HSE predicts that monoclinic NiAlCl6 [C2/m] (under biaxial strain of +4.5% in the (100) plane) has a calculated energy band gap of 0.82 eV.
GGA-PBEsol gives eta-AuSn4 [Ccce] an electronic DOS in a window of about ±0.2 eV centered on the Fermi energy of 0.443 states/eV per atom.
r²SCAN gives tetragonal V5Zn2Al [I4/mmm] a volume of 13.5 Å3/atom.
PBEsol+SOC gives Ti3Nb3Pb2 [R32] an electronic DOS in a window of about ±0.2 eV centered on the Fermi energy of 1.588 states/eV per atom, a maximum local spin moment of 0.129 Bohr magnetons and a highest atom-resolved orbital moment mL in absolute value of 0.002 Bohr magnetons.
HSE predicts that triclinic Mg3ZnAl2P2N8 [P1] has a calculated energy band gap of 4.60 eV.
GGA-PBEsol gives tetragonal Ba2YAgO4 [P4/mmm] an E_f of -2.49 eV per atom.
GFN1-xTB (tight binding) predicts that tetragonal Ir8Cu [I4/mmm] has a Hill-averaged shear modulus GH of 64.27 GPa, a Young's modulus (Voigt–Reuss–Hill average) of 171.1 GPa, a second-order elastic constant C11 of 275.1 GPa, a second-order elastic constant C12 of 119.5 GPa, a second-order elastic constant C13 of 114.1 GPa and a second-order elastic constant C33 of 274.0 GPa.
rVV10 predicts that C32H34N2O2S2 [P-1] (at 3 GPa) (remark: without LO-TO splitting) has a maximum zone-center phonon frequency (no LO-TO splitting) of 3187 cm⁻¹.
r²SCAN gives monoclinic Al2Ga3N3As2 [C2] an average electron effective mass of 0.15 mₑ.
r²SCAN predicts that BaYCuNiO5 [P4mm] has a R at 589 nm of 43.17 %, an index of refraction n for 589 nm light of 1.387, an index of refraction n for 193 nm light of 1.960 and a 193 nm extinction coefficient of 0.463.
r²SCAN predicts that monoclinic TaPdTe4 [Cm] (under biaxial strain of +1% in the (100) plane) has an electronic DOS in a window of about ±0.2 eV centered on the Fermi energy of 0.530 states/eV per atom.
HSE gives rhombohedral AuVF6 [R-3] (uniaxially strained by +2% along [0001]) a volume of 16.2 Å3/atom.
r²SCAN predicts that orthorhombic InSnBi [Pnma] (under biaxial strain of +1.5% in the (010) plane) has an a-axis lattice constant of 9.813 angstrom, a lattice parameter b of 3.239 angstrom, a lattice parameter c of 11.32 angstrom, a crystallographic density Dx of 8.168 g/cm^3, a mean NN distance of 3.195 angstrom and a shortest Bi nearest-neighbour distance of 3.173 angstrom.
PET-OMAD-S+D3(BJ) (machine-learned potential) gives C2H8N2 [P21/c] a volume of 6.5 Å3/atom. Measurements on C2H8N2 (P21/c) find a volume of 7.04 Å³/atom (296 K, diffraction).
AM05 gives rhombohedral Co3Pt2Ni3 [R-3m] (remark: doubtful: it includes the strain energy of another functional's geometry) an E_f of 0.12 eV per atom.
HSE06+D3(BJ) predicts that triclinic C10H2F4O2S [P-1] (P = 2 GPa) has a calculated energy band gap of 4.20 eV.
HSE gives orthorhombic Ag2CdSnSSe3 [Aem2] a calculated energy band gap of 0.26 eV.
BEEF-vdW gives monoclinic Co2Fe2Ni3 [Cm] an electronic DOS in a window of about ±0.2 eV centered on the Fermi energy of 1.032 states/eV per atom, an electron spin polarization in an energy window around EF of -72.08 % and a maximum local spin moment of 2.666 Bohr magnetons.
MACE-MPA-0 (machine-learned potential) gives cubic Be4RuGe [F-43m] (remark: without LO-TO splitting) a maximum zone-center phonon frequency (no LO-TO splitting) of 674 cm⁻¹.
GGA-PBEsol gives Hf3Rh2CoAl3 [P-62m] an E_f of -0.75 eV per atom.
PBEsol+D3(BJ) gives Al3PO7 [R3m] a volume of 10.1 Å3/atom.
rVV10 gives triclinic C20H20AsF6O4S12 [P-1] (P = 3 GPa) a lowest zone-center optical phonon frequency (negative if imaginary) of 45.27 cm⁻¹.
HSE predicts that monoclinic InNbO4 has an a-axis lattice constant of 4.846 angstrom, a lattice parameter b of 5.790 angstrom, a lattice parameter c of 5.142 angstrom, a crystallographic density Dx of 6.255 g/cm^3, a mean NN distance of 1.946 angstrom and a conventional-cell β of 91.12 deg. When it is measured, a = 4.836, b = 5.771, c = 5.144 Å (powder X-ray diffraction, on the paper's own axes).
r²SCAN gives MgCdZn2O4 [R3m] (+3% biaxial strain in the (11-20) plane) an ε⊥ (normal to the (11-20) plane) of -2.729 %.
GGA-PBEsol predicts that rhombohedral SbGaN2 [R-3m] has a lowest zone-center optical phonon frequency (negative if imaginary) of -205.0 cm⁻¹.
optPBE-vdW predicts that alpha-PbO2 [Pbcn] has a volume of 14.5 Å3/atom. When PbO2 (Pbcn) is measured, the volume is 13.49 Å³/atom (diffraction).
GGA-PBEsol predicts that NiAs-type MgTe [P63/mmc] (under biaxial strain of +4.5% in the (0001) plane) has a volume of 27.4 Å3/atom. In the lab, unstrained MgTe (P63mc) shows a volume of 33.00 Å³/atom (diffraction).
PET-OMat-S (machine-learned potential) gives monoclinic Al3In2N2Sb3 [Cm] a volume of 23.0 Å3/atom.
PET-OMat-S (machine-learned potential) predicts that TaZn [P4/nmm] has a lowest zone-center optical phonon frequency (negative if imaginary) of 113.3 cm⁻¹.
MS2 gives hexagonal Ba2TlPCl2 [P-6m2] an average electron effective mass of 0.45 mₑ.
evGW@r²SCAN gives triclinic Mg3PbZn2S6 [P1] (fixed Mg3HgZn2S6 cell) a calculated energy band gap of 3.05 eV.
DFT-LDA gives Sc2Ge2O5 [P-3m1] (remark: doubtful: the k-mesh, or the interpolation on it, may be too coarse) an energy at which optical absorption first reaches 10 per micrometre of 2.335 eV.